Calculated properties

| Crystal | Space group | System | Method | Mean atomic volume [Å3/atom] | lab value |
|---|---|---|---|---|---|
| α-GeTe | - | - | PET-OMAD-S (machine-learned potential) | 26.1 | GeTe (Fm-3m): volume = 27.16 Å³/atom (diffraction) |
| GaInP2 | P3m1 | - | PBEsol | 22.7 | - |
| corundum-type In₂S₃ | - | - | PBE | 23.1 | volume = 21.83 Å³/atom (diffraction) |
| rutile MgF₂ | #136 | - | PBEsol | 11.0 | volume = 10.73 Å³/atom (diffraction) |
| GaBAs₂ | #115 | -2.4% biaxial strain in the (001) plane | PBE | 18.0 | - |
| zinc-blende ZnS | - | - | rSCAN | 19.5 | volume = 20.51 Å³/atom (diffraction) |
| AlBAs2 | P-4m2 | at 6 GPa | PET-OMat-S (machine-learned potential) | 17.5 | - |
| NiAl₃ | #187 | - | LDA | 13.9 | - |
| WRe | #221 | - | PBEsol | 15.2 | - |
| ZrSiTe | #129 | - | PET-OMAD-S (machine-learned potential) | 20.9 | volume = 21.58 Å³/atom (diffraction) |
| Mg₄Tl₃Ag | #229 | - | PET-OMAD-S (machine-learned potential) | 22.0 | - |
| Tl | #194 | at 2 GPa | PET-OMat-S (machine-learned potential) | 29.4 | Tl (P63/mmc) at ambient pressure: volume = 28.04 Å³/atom (5 K, diffraction) |
| fluorite-type LaH2 | Fm-3m | -1% biaxial strain in the (001) plane | PBE | 14.9 | unstrained LaH2 (Fm-3m): volume = 15.09 Å³/atom (diffraction) |
| In3BN4 | R-3m | - | LAK | 11.2 | - |
| TaCo₂Ag | #123 | - | r2SCAN | 13.3 | - |
| WMo2 | I4/mmm | - | PBEsol | 15.5 | - |